B3LYP run on BaO8PbSc4 [F-43m] finished: calculated band gap = 3.98 eV
HSE06 run on GeV8 [I4/mmm], fixed Mn8Ge cell finished: calculated band gap = 0.00 eV
GW (G0W0 from HSE06) run on Ag2GeS2Se2Sr [P1], ε_biax = -3% in the (010) plane, all other strains zero finished: calculated band gap = 1.29 eV
rVV10 run on C5H6N2O5 [P-1] finished: calculated band gap = 2.41 eV
SOGGA11 run on Hf3N4 [C2/m] finished: calculated band gap = 1.28 eV [lab value: Hf3N4 (I-43d): band gap = 2.05 eV (soft X-ray absorption and emission spectroscopy)]
r2SCAN run on CrIr6Ru2 [C2/m] finished: calculated band gap = 0.00 eV
v2-sregTM run on C4CuInN4 [P-43m] finished: calculated band gap = 3.14 eV
GFN1-xTB (tight binding) run on C5Si6Sn [P3m1] finished: calculated band gap = 0.00 eV
r2SCAN run on CoPtAs [F-43m], on the lattice of CoNiAs finished: calculated band gap = 0.00 eV
DD-RSH-CAM run on AgAlS2 [P3m1], under +1.5% shear between [1-100] and [0001] finished: calculated band gap = 2.99 eV [lab value: unstrained AgAlS2 (I-42d): band gap = 3.13 eV (single crystal, room-temperature gap)]
HSE06 run on BiGaO [R-3m] finished: calculated band gap = 0.00 eV
optB86b-vdW run on InS2Sc [R3m] finished: calculated band gap = 0.28 eV
OFR2 run on Ta12SnRh3 [Fm-3] finished: calculated band gap = 0.00 eV
r2SCAN run on CsF6KRh [P3m1], under +1.5% shear between [0001] and [1-100] finished: calculated band gap = 0.41 eV
HISS run on Ge4HfV6Zr [Amm2], ε_biax = +2.4% in the (001) plane, all other strains zero finished: calculated band gap = 0.00 eV
PBEsol run on HfPTi [P-62m], [11-20] axis strained uniaxially by +0.5% finished: calculated band gap = 0.00 eV